PBE+D3 gives SnSiO4(100) surface [C2, #5] (5.0 Å film) a work function φ of 7.12 eV.

optB88-vdW predicts that Mo2WTaS8 [P3m1, #156] has an electronic density of states near the Fermi level (within about 0.4 eV) of 0.186 states/eV per atom.

r2SCAN meta-GGA predicts that a neutral Mg vacancy in MgZn2Se3 [P3m1] (24-atom cell) (remark: doubtful: the moment doesn't fit the electron count, so bands are partly filled on this k-mesh) has a net magnetic moment of the simulation cell (spin only) of 1.242 Bohr magnetons and a maximum local spin moment of 0.213 Bohr magnetons.

DFT-LDA predicts that Na4SeSO8 [F222, #22] has a me* of 0.68 m_0.

DFT-LDA gives the (010) surface of Zn2CdHg3Te6 [Cm] (13.4 Å film) an electron affinity χ of 4.04 eV.

r2SCAN meta-GGA gives a 2D slab of PbO-type ferrous telluride (4 layers) a work function φ of 4.74 eV. Measurements on FeTe (P4/nmm) find a work function of 4.43 eV (film, 10 layers, (001) face, UPS).

WC gives substitutional mercury on the silver site (Hg_{Ag}) in chalcopyrite silver indium disulfide [I-42d, #122] (1 in 8) a calculated E_gap (HOMO-LUMO) of 0.000 eV.

DFT-LDA predicts that the (110) surface of AgAlTe2 [I-42d] (13.2 Å film) has an ionization potential of 5.51 eV.

SCAN gives SiGe(010) surface [Ama2, #40] (22.2 Å film, hydrogen-capped) a calculated VBM–CBM gap of 0.85 eV. When Si0.5Ge0.5 (alloy, amorphous) is measured, the optical gap is 1.43 eV (film, hydrogenated a-Si,Ge:H, about 50 at.% Ge, magnetron sputtered, Tauc plot).

DFT (PBE) gives scheelite-type hafnium germanate a unit cell dimension a of 4.900 Å, a c of 10.64 Å, a density ρ of 8.194 g/cc, an average nearest-neighbor distance of 1.853 Å and a shortest interatomic contact of 1.796 Å. In experiments on it, a = 4.85, c = 10.5 Å (scheelite).

DFT (PBEsol) predicts that the (100) surface of Li2Au5 [C2/m] (14.0 Å film) has an electronic density of states near the Fermi level (within about 0.2 eV) of 0.275 states/eV per atom.

DFT (PBE) predicts that Zr5TiN6 [Pmmm] has an electronic density of states near the Fermi level (within about 0.4 eV) of 0.357 states/eV per atom.